Calculated properties

## V₄CrGa₄ (No. 139)
r2SCAN results
volume: 14.0 Å³/atom

## Nd₅Co₂₁B₄ (No. 191)
r2SCAN results
volume: 13.1 Å³/atom
measured: volume = 13.25 Å³/atom (diffraction)

## KCu₂Br₂Cl (No. 63)
r²SCAN+rVV10 results
volume: 25.0 Å³/atom

## HfRh₈ (No. 139)
r2SCAN results
volume: 14.4 Å³/atom

## Tl₂InSbCl₆ (No. 146)
r²SCAN+rVV10 results
volume: 29.9 Å³/atom

## RbKHgCl₄ (No. 11)
r²SCAN+rVV10 results
volume: 30.9 Å³/atom

## SrRh2B2N (I4/mmm)
r2SCAN results
volume: 12.6 Å³/atom

## La₂Pd₄Ge₃P (No. 115)
r2SCAN results
volume: 19.2 Å³/atom

## Na₂Cd₂IrO₆ (No. 12)
r2SCAN results
volume: 13.5 Å³/atom

## Ti3Co2Au (P4/mmm)
r2SCAN results
volume: 14.5 Å³/atom

## Cs6PtCl2 (Pnnm)
r²SCAN+rVV10 results
volume: 58.2 Å³/atom

## PdPt₄Au₄ (No. 139)
r2SCAN results
volume: 16.2 Å³/atom

## Sr₂NiRhCu₆ (No. 148)
r2SCAN results
volume: 17.6 Å³/atom

## Fe₂RuGaC (No. 123)
r2SCAN results
volume: 11.8 Å³/atom

## C₄₀H₂₀F₁₀O₆ (No. 2)
r²SCAN+rVV10 results
volume: 10.1 Å³/atom

## Pd₇Cu₄Ga (No. 164)
r2SCAN results
volume: 13.7 Å³/atom

## LiYBe₂H₈ (No. 164)
r2SCAN results
volume: 9.4 Å³/atom

## KPdPS4 (P42/mnm)
r²SCAN+rVV10 results
volume: 27.2 Å³/atom

## RbCaZnI5 (C2/c)
r²SCAN+rVV10 results
volume: 42.2 Å³/atom

## CsKVCl₆ (No. 8)
r²SCAN+U+rVV10 results
volume: 26.7 Å³/atom

## SrSb₃Se₆ (No. 11)
r²SCAN+rVV10 results
volume: 28.0 Å³/atom

## SrGeRuO₅ (No. 15)
r2SCAN results
volume: 12.8 Å³/atom

## Rb2Al2O(BO3)2 (P21/c)
r2SCAN results
volume: 14.9 Å³/atom
measured: volume = 14.91 Å³/atom (293 K, diffraction)

## Cu₃TcBr₂F₆ (No. 12)
r2SCAN results
volume: 17.9 Å³/atom

## La4InSi3 (Pmm2)
r2SCAN results
volume: 27.7 Å³/atom

## Th2Ni2Te (C2/m)
r2SCAN results
volume: 24.5 Å³/atom

## RbLuCdTe3 (Cmcm)
r²SCAN+rVV10 results
volume: 34.3 Å³/atom

## Ni₄PdIn (No. 216)
r2SCAN results
volume: 12.7 Å³/atom

## La6Ir3Te (P21/m)
r2SCAN results
volume: 30.9 Å³/atom

## Ta₃Ru₂Pt (No. 65)
r2SCAN results
volume: 15.9 Å³/atom

## Nb₂PtZn₃ (No. 194)
r2SCAN results
volume: 15.1 Å³/atom

## C10H26Cu3N4O20 (P-1)
r²SCAN+U+rVV10 results
volume: 8.9 Å³/atom